## ordered ZnSe0.5Te0.5 (space group No. 156)
HSE06 results
calculated bandgap energy: 1.48 eV
measured: ZnSe0.5Te0.5 (alloy, F-43m): band gap = 2.3 eV

## Be1 Cd1 Se1 Te3 Zn2 (space group No. 6), at 2 GPa
HSE06 results
calculated bandgap energy: 1.85 eV

## wurtzite BP (space group P63mc)
vdW-DF3-opt2 results
calculated bandgap energy: 1.01 eV
measured: BP (F-43m): band gap = 2.1 eV (indirect)

## BaNiPF (space group P4/nmm), +1.6% biaxial strain in the (001) plane, other dimensions held
HISS results
calculated bandgap energy: 0.00 eV

## Al2CO (space group R-3m), +0.75% biaxial strain in the (10-10) plane
PBEsol results
calculated bandgap energy: 0.49 eV

## Cu1 Ga2 Hf1 (space group No. 123), on the lattice of TaCuGa2
HSE06 results
calculated bandgap energy: 0.00 eV

## Ag1 N2 P1 (space group No. 122)
HSE12s results
calculated bandgap energy: 3.59 eV

## C1 Ge1 Si1 (space group No. 8)
HISS+SOC results
calculated bandgap energy: 0.00 eV

## Au1 Cs1 K1 Sb1 (space group No. 40)
N12-SX results
calculated bandgap energy: 1.74 eV

## Br4 I2 In1 Mg1 Tl1 (space group No. 5)
HSE06 results
calculated bandgap energy: 3.03 eV

## In3Ga4P7 (space group R3m)
HSE06 results
calculated bandgap energy: 1.64 eV

## Al2SSe2 (space group Cm), on the lattice of Ga2SSe2
HSE06 results
calculated bandgap energy: 2.30 eV

## GeSi7C2 (space group R3m), -3% biaxial strain in the (0001) plane, other dimensions held
HSE06 results
calculated bandgap energy: 0.00 eV

## Au4 Mn1 (space group No. 87), on the lattice of TiAu4
r2SCAN results
calculated bandgap energy: 0.00 eV

## GaBiS3 (space group P21/m)
r2SCAN+rVV10+SOC results
calculated bandgap energy: 1.09 eV

## S3 Se1 Ta1 W1 (space group No. 156)
HSE06 results
calculated bandgap energy: 0.00 eV

## Ga2 Hf2 Mo1 V1 (space group No. 115)
HSE06 results
calculated bandgap energy: 0.00 eV

## Ge1 O6 Pb3 (space group No. 148), on the lattice of Pb3SnO6
TASK results
calculated bandgap energy: 0.61 eV

## ordered MgSn0.5Ge0.5S3 (space group No. 146)
GW (G0W0 from HSE06) results
calculated bandgap energy: 2.48 eV

## Cl3 Hg1 I1 Na2 (space group No. 1), on the lattice of Ag2HgCl3I
PBEsol results
calculated bandgap energy: 2.29 eV

## Ti3Zr3Au2 (space group R32), on the lattice of Ti3Nb3Au2
r2SCAN+rVV10 results
calculated bandgap energy: 0.00 eV

## ordered AlAs0.5Sb0.5 (space group No. 31), at 6 GPa
AK13 results
calculated bandgap energy: 1.73 eV

## Cl2 Cs1 (space group No. 139)
HSE06 results
calculated bandgap energy: 3.37 eV

## Au1 Cs1 F5 (space group No. 12)
HISS results
calculated bandgap energy: 0.00 eV

## Ba1 Hf1 Se3 (space group No. 2)
HSE06 results
calculated bandgap energy: 0.91 eV

## K1 La1 Rb1 Te4 Y1 (space group No. 10)
GW (G0W0 from r2SCAN) results
calculated bandgap energy: 2.50 eV

## La2 Si1 Zn1 (space group No. 225)
WC results
calculated bandgap energy: 0.00 eV

## C3 Hf1 Ti2 (space group No. 156)
HSE12s results
calculated bandgap energy: 0.00 eV

## Ta3Sn (space group Pm-3n), -0.5% uniaxial strain along [111]
TPSS results
calculated bandgap energy: 0.00 eV
measured: unstrained Ta3Sn (A15, Pm-3n): band gap = 0 eV (a metal, no gap)

## Ge1 O6 Se2 (space group No. 14), -1% biaxial strain in the (100) plane
LDA results
calculated bandgap energy: 4.01 eV
measured: unstrained Ge1 O6 Se2 (P21/c): band gap = 5.27 eV (powder, optical diffuse reflectance)

## ordered Sc0.5Al0.5N (space group No. 166), +3% biaxial strain in the (0001) plane, other dimensions held
r2SCAN-L results
calculated bandgap energy: 0.77 eV

## Au2 Ba1 Te2 (space group No. 164)
r2SCAN+D3(BJ) results
calculated bandgap energy: 0.00 eV